Computed values

HSE06 predicts that Ge6PbTe8 [R-3] has a theoretical band gap of 0.00 eV.
GAM predicts that CSe2 [P-3m1] has a theoretical band gap of 0.00 eV.
HSE06+D3(BJ) predicts that C4H12Br2CuN20 [P4nc] has a theoretical band gap of 3.28 eV.
HSE06 gives the Mn-Ni-Sn compound MnNiSn [P63/mmc] a theoretical band gap of 0.00 eV.
HSE06 predicts that Ti2SnS3Se3 [P3m1] (remark: doubtful) has a theoretical band gap of 0.23 eV.
revTPSS gives ilmenite-type ZnTiO3 [R-3] (+1% uniaxial strain along [0001], other dimensions held) a theoretical band gap of 3.26 eV. Experiment gives unstrained ZnTiO3 (R-3) a band gap of 3.06 eV.
r²SCAN gives lead strontium titanium oxide (PbSrTi2O6) [P4/mmm] (under 4 GPa) a theoretical band gap of 2.36 eV. In the lab, Pb0.5Sr0.5TiO3 (alloy) shows an optical gap of 3.55 eV (film).
HISS gives Mn2GeCl6 [C2/m] a theoretical band gap of 4.64 eV.
WC predicts that V5Al [C2/m] has a theoretical band gap of 0.00 eV.
HSE06 gives CoPt2Ni9 [P-3m1] a theoretical band gap of 0.00 eV.
revTPSS predicts that Sn3Ge2C7 [P3m1] has a theoretical band gap of 0.00 eV.
GLLB-SC predicts that lithium bismuth antimonide (Li9BiSb2) [Immm] ((001) in-plane biaxial strain of -1.5%) has a theoretical band gap of 1.33 eV.
LDA predicts that yttrium scandium aluminum nitride (Y2ScAlN4) [Pmmm] has a theoretical band gap of 0.30 eV.
HSE06+D3(BJ) gives Ti2Pt2S6TeSe [P1] a theoretical band gap of 0.63 eV.
CAM-B3LYP predicts that BaSr2MgTe4 [P2/m] (P2/m order with 46% unlike pairs) has a theoretical band gap of 4.60 eV.
PBEsol gives SbGa3Se4Te2 [Cm] a theoretical band gap of 0.53 eV.
HISS gives C12H10N2Te2 [P1] (at 3 GPa) a theoretical band gap of 2.39 eV.
MVS predicts that the Zr-Mn-Zn-Hg compound ZrMnZn3Hg [R3m] (+2.4% [0001] uniaxial strain) has a theoretical band gap of 0.00 eV.
HSE06 predicts that indium antimonide (InSb) [P63/mmc] has a theoretical band gap of 0.00 eV. Experimentally, InSb (F-43m) has a band gap of 0.16 eV.
evGW0@PBEsol gives Cs2CdGeTe4 [I-42m] a theoretical band gap of 2.06 eV.
mBJ gives Cu4Lu4Se7S [Imm2] a theoretical band gap of 1.87 eV.
AM05 predicts that ZnGaNO [Pca21] has a theoretical band gap of 1.34 eV.
HSE06 predicts that IrCu2Al4 [Cmmm] (at 3 GPa) has a theoretical band gap of 0.00 eV.
HSE06+D3(BJ) predicts that Na2La2SbCl5 [I4/mmm] (at 1 GPa) has a theoretical band gap of 0.33 eV.
PBEsol predicts that GeSnTe2 [P4/mmm] has a theoretical band gap of 0.00 eV.
HSE06 gives indium gallium aluminum phosphide (In2Ga4AlP7) [R3m] a theoretical band gap of 2.01 eV.
r²SCAN gives the Eu-Zn compound EuZn [Pnma] (using the EuAg cell parameters) a theoretical band gap of 0.00 eV.
BEEF-vdW gives Cu2HfSSe2 [C2/m] (+2.4% [010] uniaxial strain) a theoretical band gap of 0.87 eV.
HSE06 gives TeSe [P63mc] a theoretical band gap of 0.00 eV. In experiments on Se0.5Te0.5 (alloy, P3121), the optical gap is 0.75 eV (approximate, nominal composition, optical absorption).
r²SCAN gives the Pd-Co-Pt-Ni compound PdCo2Pt5Ni2 [P2/m] (ε = +2% along [100], all other strain components zero) a theoretical band gap of 0.00 eV.
PBEsol+DMFT gives the Mg-Ni-Sn compound MgNi5Sn [P4/mmm] a theoretical band gap of 0.00 eV.
WC gives NbRuIrCu [Pmmm] (+2.4% biaxial strain in the (001) plane) a theoretical band gap of 0.00 eV.